First-principles data

We ran M06-SX on PbMg5Se6 (space group C2/m) and found that its calculated direct band gap is 3.494 eV.
When Cs2TlCl5 (space group I4mm) is calculated with DFT-HSE06, the calculated direct band gap is 3.699 eV and the median optical transition energy is 10.51 eV.
We ran DFT-HSE06 on Ba2AsBr (space group R-3m) and found that its calculated direct band gap is 1.904 eV, its G_Hill is 14.64 GPa, its Hill-averaged Young's modulus is 36.92 GPa, its stiffness matrix element C11 is 51.08 GPa, its stiffness matrix element C12 is 16.11 GPa and its stiffness matrix element C13 is 16.34 GPa.
When Cd3SbI3 (space group Pm) is calculated with WC, the calculated direct band gap is 0.724 eV.
When In2AlP2As (space group P3m1) ((0001) biaxial strain, ε = +1.6%) is calculated with TASK, the calculated direct band gap is 1.690 eV.
When Ba2Ag2ZnO2Se2 (space group I4/mmm) is calculated with DFT-HSE06, the calculated direct band gap is 1.402 eV.
We ran DFT-HSE06 on ordered Cd0.75Mg0.25S0.5Te0.5 (space group Pmm2) ((100) biaxial strain, ε = -0.8%) and found that its calculated direct band gap is 1.665 eV.
When BaS (space group Pm-3m) (at 1.5 GPa) is calculated with DD-r²SCANH, the calculated direct band gap is 2.823 eV. Experiment gives BaS (NaCl type, Fm-3m) at ambient pressure a smallest direct gap of 3.94 eV (single crystal, 2 K, direct gap at X point).
When ordered Cd0.2Zn0.8Se0.8Te0.2 (space group R3m) is calculated with DFT-HSE06, the calculated direct band gap is 0.694 eV.
We ran DFT-HSE06 on ordered Hg0.125Cd0.375Zn0.5Te (space group R3m) (strained +2.4% in shear between [0001] and [1-100]) and found that its calculated direct band gap is 1.345 eV, its E_strained − E_unstrained is 0.989 meV/atom and its shear stress component is 0.407 GPa.
When CsGaSe3 (space group Cc) is calculated with DFT-PBEsol, the calculated direct band gap is 1.730 eV. In the lab, CsGaSe3 (monoclinic, one-dimensional chains with diselenide units, P21/c) shows a band gap of 2.17 eV (powder, UV/vis diffuse reflectance).
We ran DFT-r2SCAN on Li3SeH (space group Pm-3m) (+0.5% biaxial strain in the (111) plane) and found that its calculated direct band gap is 4.843 eV.